Calculated properties

1. tetragonal Bi3O4Br (#123): DFT-HSE06 volume 18.1 Å³/atom; vs lab value: Bi3O4Br (Pnna): volume = 19.23 Å³/atom (diffraction)
2. LaMnGe (Pmmn), spins up-down-up-down: AM05 calculated band gap 0.00 eV